{"compound": "ordered Sn0.125Ge0.125Si0.75", "space_group": "#38", "system": "uniaxial ε_[010] = +1.6%, ε_⊥ = 0", "method": "PBEsol", "calculated energy band gap [eV]": 0.0}
{"compound": "ordered Mg0.5Zn0.5O", "space_group": "#156", "system": "under biaxial strain of -1% in the (0001) plane", "expt.": "Mg0.5Zn0.5O (alloy): band gap = 4.5 eV (film, metastable solid solution)", "method": "GW (G0W0 from PBE)", "calculated energy band gap [eV]": 3.4}
{"compound": "double perovskite Cs2AgSbCl6", "space_group": "Fm-3m", "system": "-3% uniaxial strain along [001], other dimensions held", "method": "PBE0@PBE", "calculated energy band gap [eV]": 2.9}
{"compound": "ordered Ge1.5Si1.5N4", "space_group": "#9", "system": "(100) in-plane biaxial strain of -1.5%, no out-of-plane cell relaxation", "method": "WC", "calculated energy band gap [eV]": 3.6}
{"compound": "RhHgPb4", "space_group": "I422", "method": "revTPSS", "calculated energy band gap [eV]": 0.0}
{"compound": "tetragonal PbTiO3", "system": "(100) in-plane biaxial strain of +3.6%, no out-of-plane cell relaxation", "method": "GW (G0W0 from PBE)", "calculated energy band gap [eV]": 3.4}
{"compound": "barium strontium tin oxide (BaSr2Sn3O9)", "space_group": "#123", "system": "under biaxial strain of -3% in the (001) plane", "method": "HSE06@PBE", "calculated energy band gap [eV]": 3.5}
{"compound": "PtNi3GeSi3", "space_group": "#6", "system": "uniaxial ε_[010] = +2.4%, ε_⊥ = 0", "method": "PBE", "calculated energy band gap [eV]": 0.0}
{"compound": "magnesium tin oxide (MgSnO2)", "space_group": "#74", "system": "-3.6% [010] uniaxial strain", "method": "PBEsol", "calculated energy band gap [eV]": 1.5}
{"compound": "cubic Laves phase YIr2", "system": "(001) in-plane biaxial strain of -1.5%, no out-of-plane cell relaxation", "expt.": "unstrained YIr2 (Fd-3m): band gap = 0 eV (a metal, no gap)", "method": "vdW-DF", "calculated energy band gap [eV]": 0.0}
{"compound": "copper indium chloride (CuInCl4)", "space_group": "#10", "method": "HSE03", "calculated energy band gap [eV]": 1.9}
{"compound": "GaGe2InTe5", "space_group": "#156", "system": "lattice parameters set to ScGe2InTe5 values", "method": "LDA", "calculated energy band gap [eV]": 0.0}
{"compound": "h-BN", "space_group": "P63/mmc", "system": "+3% biaxial strain in the (0001) plane, other dimensions held", "expt.": "unstrained BN (hexagonal, P63/mmc): band gap = 6.4 eV (approximate)", "method": "non-SCC DFTB+LJ (tight binding)", "calculated energy band gap [eV]": 3.3}
{"compound": "bismuth cobalt oxide (BiCoO3)", "space_group": "#161", "expt.": "BiCoO3 (tetragonal perovskite, P4mm): band gap = 1.7 eV (powder, soft X-ray emission and absorption)", "method": "PBEsol", "calculated energy band gap [eV]": 0.0}
{"compound": "zinc-blende Si0.5Ge0.5", "system": "under biaxial strain of +0.5% in the (001) plane", "expt.": "Si0.5Ge0.5 (alloy, amorphous): optical gap = 1.43 eV (film, hydrogenated a-Si,Ge:H, about 50 at.% Ge, magnetron sputtered, Tauc plot)", "method": "PBE", "calculated energy band gap [eV]": 0.5}
{"compound": "copper scandium oxide (CuScO2)", "space_group": "#123", "expt.": "CuScO2 (phase not stated): band gap = 3.5 eV", "method": "rSCAN", "calculated energy band gap [eV]": 0.0}
{"compound": "Ru-Ir compound Ru4Ir", "space_group": "#8", "system": "+3% [010] uniaxial strain", "method": "PBE", "calculated energy band gap [eV]": 0.0}
{"compound": "BaSrHfTiO6", "space_group": "#25", "method": "r2SCAN", "calculated energy band gap [eV]": 2.9}
{"compound": "fluorite-type SnO2", "expt.": "SnO2 (rutile, P42/mnm): band gap = 3.8 eV (powder, UV-vis-NIR diffuse reflectance)", "method": "LDA", "calculated energy band gap [eV]": 0.3}
{"compound": "W2TiGeSi5", "space_group": "#107", "system": "under biaxial strain of +2% in the (001) plane", "method": "PBE", "calculated energy band gap [eV]": 0.0}
{"compound": "VOBr", "system": "sheet, uniaxial strain of +4% parallel to the shortest primitive vector, no Poisson relaxation", "method": "PBE", "calculated energy band gap [eV]": 0.0}
{"compound": "zinc-blende GaP", "expt.": "band gap = 2.26 eV (300 K)", "method": "revPBE", "calculated energy band gap [eV]": 1.7}
{"compound": "ordered WS1.5Se0.5", "space_group": "#10", "method": "HSE06@PBE", "calculated energy band gap [eV]": 1.4}
{"compound": "lanthanum boride (LaB6)", "space_group": "#221", "system": "+0.75% [001] uniaxial strain", "method": "optB88-vdW", "calculated energy band gap [eV]": 0.0}